DFT results

compound & space group & case & method & remark & result & measured \\
\hline
V2S5 & Pmmn & - & r2SCAN+D3(BJ) & - & calculated density 2.537 g cm⁻³; average nearest-neighbour interatomic distance 2.126 angstrom; a-axis length 4.262 angstrom; b 13.82 angstrom; cell length c 5.827 angstrom; S-site bond distance averaged over the first neighbor shell 2.259 angstrom & V2S5 (phase not stated): density = 3 g/cm³ (288 to 298 K) \\
chalcopyrite MgGeP$_2$ & - & biaxially strained by +2% in the (001) plane & HSE06 & - & out-of-plane strain normal to (001) -2.768 % & - \\
layered perovskite MoSr$_2$O$_4$ & #139 & under uniaxial strain of +2% in the [001] direction & PBEsol+DMFT & - & long-time d-shell moment in the paramagnet (maximum over sites) 0.766 Bohr magnetons; max. d-shell μ$_{inst}$ 1.825 Bohr magnetons; effective mass enhancement 1.897 & - \\
NiCoFe$_2$ & #123 & -4.5% (110) biaxial strain, out-of-plane dimension fixed & EAM (force field) & doubtful: it relaxed to a cell whose proportions differ from the given one's by over 8% & elastic strain energy 62.69 meV per atom; avg. in-plane stress (+ = tension) -22.10 GPa & - \\
ordered ZnSe$_{0.125}$Te$_{0.875}$ & #25 & - & LDA & doubtful & imaginary part of the refractive index at 589 nm 0.332; imaginary part of the refractive index at 193 nm 2.465 & - \\
ordered SnSe$_{0.5}$Te$_{0.5}$ & #8 & under uniaxial strain of -0.5% in the [100] direction & MS0 & - & reciprocal of the direction-averaged inverse hole effective mass 0.141 m₀ & - \\
KHg2PSe4 & I222 & - & PBEsol & - & heat of formation -0.3 eV/atom & - \\
MgLaScO4 & Aem2 & - & r2SCAN & - & volume per atom 13 Å^3/atom & - \\
NiMg$_4$STe$_4$ & #82 & - & AM05 & doubtful: it includes the strain energy of another functional's geometry & heat of formation -0.6 eV/atom & - \\
CsRb2IrO4 & I-4m2 & - & HSE06 & - & heat of formation -1.2 eV/atom & - \\
In$_2$CaSiO$_6$ & #9 & - & PET-OMat-S (machine-learned potential) & - & volume per atom 14 Å^3/atom & - \\
Zn$_3$Ga$_2$RuLu$_3$ & #189 & - & HSE06 & - & elastic stiffness c44 53.72 GPa; polycrystalline longitudinal elastic wave velocity v$_l$ 3.733 km/s & - \\
TiCdBaSe$_4$ & #11 & biaxially strained by +1% in the (100) plane & r2SCAN & - & volume per atom 30 Å^3/atom & - \\
ordered Ga$_{0.25}$Al$_{0.75}$N & #12 & - & HSE06 & - & calculated minimum vertical band gap 4.907 eV & Ga0.25Al0.75N (alloy, wurtzite, P63mc): band gap = 5.25 eV (film, 300 K, deep-UV photoluminescence) \\
tetrabasic lead sulfate (Pb$_5$SO$_8$) & - & biaxially strained by +1% in the (001) plane & r2SCAN & doubtful: the cell may not be fully relaxed & calculated minimum vertical band gap 2.870 eV & - \\
SrBi2S4 & R-3m & - & LDA (VWN) & - & calculated E$_{gap}$ 1.0 eV & - \\
BiAgCa$_2$Se$_4$ & #10 & - & r2SCAN & - & calculated E$_{gap}$ 1.1 eV & - \\
C$_8$H$_2$Cl$_4$O$_4$ & #12 & at a pressure of 1.5 GPa & BEEF-vdW & - & volume per atom 14 Å^3/atom & - \\
Al$_2$Ga$_4$As$_3$Sb$_3$ & #156 & +3% (0001) biaxial strain, out-of-plane dimension fixed & PBEsol & - & elastic strain energy 18.94 meV per atom; avg. in-plane stress (+ = tension) 3.755 GPa & - \\
FePd2Ni & I4/mmm & - & EAM (force field) & - & elastic stiffness c44 83.56 GPa; Poisson's ratio (Voigt–Reuss–Hill average) 0.368; polycrystalline longitudinal elastic wave velocity v$_l$ 4.784 km/s; polycrystalline shear wave velocity 2.187 km/s; Debye temperature derived from elastic moduli 310.1 K & - \\
Pd$_7$Co$_2$ & #162 & - & EAM (force field) & without LO-TO splitting & highest Γ-point phonon frequency 224 cm⁻¹ & - \\
stannite InMn$_2$CuSe$_4$ & - & +1% axial strain along [110] at fixed cross-section & PBEsol & - & m$_e$* 0.25 m₀ & - \\
Ge3AsO4F3 & R3 & at 2 GPa & r2SCAN & - & volume per atom 15 Å^3/atom & - \\
PbMg$_2$GeO$_4$ & #8 & - & LDA & doubtful: it includes the strain energy of another functional's geometry & heat of formation -2.0 eV/atom & - \\